{"compound": "trigonal Al2InGaO6", "space_group": "P-3m1", "system": "(10-10) face, 5.4 Å thick", "method": "DFT (LDA)", "γ_surf [J/m²]": 1.21}
{"compound": "hexagonal TaPbS2", "space_group": "P63/mmc", "system": "neutral Pb-on-S antisite defect, 32-atom cell, chemical potentials of the pure elements", "method": "DFT-r2SCAN", "remark": "doubtful: it includes the strain energy of another functional's geometry", "energy of formation [eV]": 4.14}
{"compound": "orthorhombic InAlN2", "space_group": "Pna21", "method": "DFT-PBEsol", "computed direct gap Eg,dir [eV]": 1.594, "experimental value": "Al0.5In0.5N (alloy, wurtzite, P63mc): optical gap = 2.56 eV (film, sputtered on sapphire, degenerate n-type 10^20-10^21 cm-3, Burstein-Moss shifted)"}
{"compound": "rock-salt lithium chloride", "space_group": "Fm-3m", "method": "DFT-HSE06", "computed direct gap Eg,dir [eV]": 7.639, "experimental value": "band gap = 9.4 eV"}
{"compound": "PdAuSn8", "system": "(010)-cut slab, roughly 12 angstroms thick, using the ordered phase's crystallographic axes, outermost tin atoms replaced by indium", "method": "rev-vdW-DF2", "remark": "doubtful", "average DOS within approximately ±0.2 eV of the Fermi level [states/eV per atom]": 0.435}
{"compound": "monoclinic CrAlB3", "space_group": "Cm", "system": "C substituting for B (site 2 of 3), 1 of 18 replaced", "method": "DFT-PBEsol", "average DOS within approximately ±0.4 eV of the Fermi level [states/eV per atom]": 0.260}
{"compound": "rhombohedral Ge3Si", "space_group": "R3m", "system": "(11-20) face, 4.0-Å-thick slab passivated with hydrogen", "method": "DFT (LDA)", "conduction band minimum below the vacuum level [eV]": 3.11}
{"compound": "cubic Ca3AsCl3", "space_group": "Pm-3m", "system": "neutral vacant Cl site, 28-atom cell, chemical potentials of the pure elements", "method": "DFT-PBEsol", "energy of formation [eV]": 4.54}
{"compound": "PbSnSeTe", "space_group": "R3m", "method": "DFT-PBEsol", "atomic volume [Å^3/atom]": 29.7}
{"compound": "α-tungsten monoboride", "system": "(110) face, 6.7 Å thick", "method": "DFT-PBE", "average DOS within approximately ±0.4 eV of the Fermi level [states/eV per atom]": 0.437}
{"compound": "monoclinic GST225", "space_group": "Cm", "method": "DFT-PBEsol", "atomic volume [Å^3/atom]": 29.7}
{"compound": "InAl2P3", "space_group": "P3m1", "system": "sheet, 1 layer", "method": "DFT (LDA)", "remark": "doubtful", "average DOS within approximately ±0.2 eV of the Fermi level [states/eV per atom]": 0.349}
{"compound": "chalcopyrite cadmium tin diarsenide", "system": "neutral vacant Cd site, supercell of 32 atoms", "method": "DFT-r2SCAN", "average outward relaxation of the first-neighbor shell around the defect [angstrom]": -0.307, "maximum host-atom displacement [angstrom]": 0.322}
{"compound": "InGa2AlAs4", "space_group": "Pm", "system": "Se substituting for As (next to 1 Al, 1 Ga and 2 In), 12.5% Se", "method": "DFT-PBEsol", "computed largest gap near EF [eV]": 0.227, "computed ε(lowest unoccupied) − ε(highest occupied) [eV]": 0.000}
{"compound": "Cu3Sn", "space_group": "P63/mmc", "system": "neutral Sn vacancy, 24-atom cell", "method": "DFT (LDA)", "average DOS within approximately ±0.4 eV of the Fermi level [states/eV per atom]": 0.290}
{"compound": "monoclinic W2Se3S", "space_group": "Cm", "system": "ultrathin sheet, thickness 1 layer", "method": "HSE06@PBE", "computed direct gap Eg,dir [eV]": 2.186}
{"compound": "Ba2LaNbO6", "space_group": "C2/m", "system": "Cl substituting for O (3-fold site), 1 in 18", "method": "DFT-PBE", "substitutional energy [eV]": 3.32}
{"compound": "tetragonal Ga2AlAsSb2", "space_group": "I-4m2", "system": "(100) face, 8.0 Å thick", "method": "PBE+D3(BJ)", "average DOS within approximately ±0.2 eV of the Fermi level [states/eV per atom]": 0.495}
{"compound": "GeIn2Te4", "system": "I substituting for Te (3-fold site) in a sheet, 1 of 16 replaced", "method": "WC", "average DOS within approximately ±0.4 eV of the Fermi level [states/eV per atom]": 0.242}
{"compound": "bcc elemental iron", "space_group": "Im-3m", "system": "(110) face, 4.0 Å thick", "method": "DFT-PBE", "average DOS within approximately ±0.2 eV of the Fermi level [states/eV per atom]": 1.185, "DOS spin polarization near EF [%]": -58.84, "largest atomic spin magnetic moment [Bohr magnetons]": 2.624}
{"compound": "cubic LiGd3Ag4", "space_group": "Im-3m", "method": "LAK", "atomic volume [Å^3/atom]": 25.1}
{"compound": "monoclinic Ti5VN6", "space_group": "C2/m", "system": "(100) face, 6.3 Å thick", "method": "PET-OMat-S (machine-learned potential)", "γ_surf [J/m²]": 1.00}
{"compound": "cubic elemental sodium", "space_group": "Fm-3m", "method": "DFT-PBEsol", "average DOS within approximately ±0.4 eV of the Fermi level [states/eV per atom]": 0.501}
{"compound": "stannite CuZn2GaS4", "system": "Al substituting for Ga, 1 of 4 replaced", "method": "WC", "computed largest gap near EF [eV]": 1.617, "computed ε(lowest unoccupied) − ε(highest occupied) [eV]": 1.617}